Task: estimate the GGA-PBEsol result for MgCd3Zn2Se6 [P1, triclinic].
Answer: cell volume per atom 25.7 Å³ per atom

Q: What does DFT-LDA give for ordered In0.2Ga0.8P0.6As0.4 [R3m, rhombohedral]?
A: The cell volume per atom is 21.7 Å³ per atom.

Q: What does WC give for ordered Mg0.5Cd0.5Se [P1, triclinic]?
A: The cell volume per atom is 26.9 Å³ per atom.

Task: estimate the PET-MAD-S 1.6 (machine-learned potential) result for LaMoN3 [Ama2, orthorhombic].
Answer: cell volume per atom 16.2 Å³ per atom

Task: estimate the PET-MAD-S 1.6+D3(BJ) (machine-learned potential) result for ordered Mg0.25Zn0.75O [P-43m, cubic] (8 GPa).
Answer: cell volume per atom 11.1 Å³ per atom

Task: estimate the PET-OMAD-S (machine-learned potential) result for Zn5GaSn [P4/mmm, tetragonal].
Answer: cell volume per atom 17.4 Å³ per atom

Q: What does SCAN+rVV10 give for IrPb [P63/mmc, hexagonal]?
A: The cell volume per atom is 20.4 Å³ per atom.
Experiment gives it a volume of 19.21 Å³/atom (diffraction).

Task: estimate the GGA-PBEsol result for hexagonal antiperovskite Ba3NBi.
Answer: cell volume per atom 32.7 Å³ per atom

Q: What does HISS give for CuHg2InSe4 [I-4, tetragonal]?
A: The cell volume per atom is 26.5 Å³ per atom.

Q: What does GGA-PBEsol give for CaIr2Ge2 [Fmmm, orthorhombic]?
A: The cell volume per atom is 17.7 Å³ per atom.

Q: What does r2SCAN meta-GGA give for BaPtAu4 [Cmmm, orthorhombic] (2 GPa)?
A: The cell volume per atom is 21.1 Å³ per atom.

Q: What does DFT-LDA give for SrCu2O2 [I41/amd, tetragonal] (+0.8% strain applied along the [110] axis)?
A: The cell volume per atom is 13.7 Å³ per atom.